Calculated properties

DFT (r2SCAN) predicts that Ti₃Pt₃Al₂ in Cmcm, #63 has a volume of 16.2 Å3/atom. BEEF-vdW gives CaZn2P2 in P-3m1 (compare: elements) an E_f (BEEF-vdW) of -0.726 eV/atom and a BEEF-vdW ensemble spread in E_form of 0.085 eV/atom. DFT (r2SCAN) predicts that zirconia (ZrO₂) in P4₂/nmc, #137 has an ion-clamped dielectric constant (r²SCAN) of 5.07. Experiment gives ZrO2 (P42/nmc) an electronic permittivity of 4.9 (tetragonal, orientation average). r²SCAN+D4 predicts that LiAgPS₃ in P3̄1m, #162 has a crystallographic density Dx of 3.62 g/cm^3 and a decomposition energy ΔEd (compound minus competing phases) of 13 meV per atom. DFT (PBE) predicts that Zr₃GeB₄ in P6̄m2, #187 has a compression modulus of 184 GPa. r²SCAN+U gives TlVWCl6 in P3m1 a formation energy from the elements of -1.24 eV/atom. DFT (PBE) gives RbVBr₃ in P6₃/mmc, #194 a formation energy from the elements of -1.26 eV/atom. r²SCAN+U predicts that Rb₂MnO₃ in Cmcm, #63 has a volume of 16.8 Å3/atom. DFT (r2SCAN) gives Cr4ZnSiB4 in Cmmm a net magnetization of 0.21 Bohr magnetons per atom. DFT (r2SCAN) gives EuAgP in P6₃/mmc, #194 a compression modulus of 66 GPa. r²SCAN+U predicts that TlMnWCl₆ in P6̄, #174 has a largest local moment of 4.48 μB, a magnetization of 0.00 T and an energy gain of the FM state over the most stable alternative spin configuration of -178 meV per magnetic atom. r²SCAN+rVV10 predicts that yellow-phase RbSnI3 in Pnma has a net magnetization of 0.00 Bohr magnetons per atom. DFT (PBE) gives RbF in P63/mmc a volume of 28.5 Å3/atom. Experimentally, RbF (Fm-3m) has a volume of 22.43 Å³/atom (diffraction). DFT (r2SCAN) predicts that magnesium silver antimonide (MgAgSb) in C2/m, #12 has a formation energy from the elements of -0.19 eV/atom. r²SCAN, on the structure from HSE06, of the electrons alone, at long wavelengths predicts that Cu4TiS4 in I-42m has a n (r²SCAN) of 2.948 and a Δn (r2SCAN) of 0.009. r²SCAN+U gives Li₂Ni₂TeO₆ in C2, #5 a net magnetization of 0.00 Bohr magnetons per atom. r²SCAN+D4 predicts that beta-PtI2 in P21/c has a volume of 33.2 Å3/atom. DFT (PBE) predicts that tantalum monoboride (TaB) in I4₁/amd, #141 has a net magnetization of 0.00 Bohr magnetons per atom. DFT (r2SCAN) gives SnAs₂ in P3̄m1, #164 a crystallographic density Dx of 6.60 g/cm^3, a decomposition energy ΔEd (compound minus competing phases) of 169 meV per atom, a cohesive energy of 2.88 eV/atom and an electronic density of states at the Fermi level N(EF) of 0.50 per eV per atom. DFT (r2SCAN) predicts that 6H-Ba₄Ta₂O₉ in P6₃/m, #176 has a formation energy from the elements of -3.23 eV/atom. DFT (r2SCAN) predicts that GdRu6P4 in P-6m2 has a formation energy from the elements of -0.81 eV/atom. DFT (r2SCAN) predicts that Ti5CuSn3 in P63/mcm has a calculated band gap of 0.00 eV. r²SCAN+U predicts that Ba₂MnO₃ in P1̄, #2 has a crystallographic density Dx of 5.81 g/cm^3 and a decomposition energy ΔEd (compound minus competing phases) of 22 meV per atom. DFT (r2SCAN) gives Ru2CoSn in Fm-3m a net magnetization of 0.99 Bohr magnetons per atom. DFT (r2SCAN) predicts that WOs₂Rh₂ in Cmcm, #63 has a shear modulus G of 198 GPa and a Young's modulus of 501 GPa. DFT (r2SCAN) predicts that Ti₉Ge in Cmcm, #63 has a formation energy from the elements of -0.14 eV/atom. DFT (PBEsol) gives LiZn₂BO₄ in Pc, #7 a net magnetization of 0.00 Bohr magnetons per atom. DFT (r2SCAN) predicts that potassium tantalate (KTaO₃) in C2/m, #12 has a formation energy from the elements of -2.87 eV/atom. Experiment gives KTaO3 (perovskite, Pm-3m) a formation enthalpy of -1408 kJ/mol (powder, calorimetry). DFT (r2SCAN) gives LiCrGeO4 in Imma a formation energy from the elements of -2.20 eV/atom. HSE06+D3 gives Pd₃TeO₆ in R3̄m, #166 a calculated Eg (direct) of 2.37 eV and a crystallographic density Dx of 6.74 g/cm^3. PBE linear response, Monte Carlo predicts that Ca2MgFeSn2 in P4/nmm (transition: Néel) has a linear-response Néel temperature TN of 143 K. DFT (r2SCAN) gives tungsten dichloride dioxide (WO₂Cl₂) in Fmm2, #42 a net magnetization of 0.00 Bohr magnetons per atom.